compound; symmetry; case; theory; volume [Å³ per atom]; measured
Rb2CaMgSb2; P-4m2; +0.5% uniaxial strain along [001]; PBEsol; 36; -
C2H5N7O4; P21/c; at 1 GPa; r²SCAN+D3(BJ); 9; C2H5N7O4 (P21/c) at ambient pressure: volume 9.37 Å³/atom (153 K, diffraction)
TiCo3; Fm-3m; -; MACE-MPA-0 (machine-learned potential); 12; TiCo3 (Pm-3m): volume 11.80 Å³/atom (diffraction)
magnesium orthogermanate (Mg2GeO4); I-42d; -; MACE-MPA-0 (machine-learned potential); 13; Mg2GeO4 (Fd-3m): volume 10.01 Å³/atom (diffraction)
CH7N7O4; Pc; at 4 GPa; HSE06+D3(BJ); 8; CH7N7O4 (Pc) at ambient pressure: volume 9.59 Å³/atom (293 K, diffraction)
Co4ZnIn3; P4/mmm; -; r²SCAN+rVV10; 14; -
ordered NbPdSi0.75Ge0.25; Pm; -; r2SCAN; 15; -
B2 NiMn; Pm-3m; -; HSE06; 13; volume 13.23 Å³/atom (diffraction)
YGaSiGe; P4/mmm; -; SevenNet-l3i5 (machine-learned potential); 19; -
Hg3SeTe2; I-4m2; -; PBEsol; 33; -
InGaTe3; Cmc2_1; -; HSE06+D3; 32; -
IrB; Cmcm; +1.5% biaxial strain in the (010) plane; r2SCAN; 12; -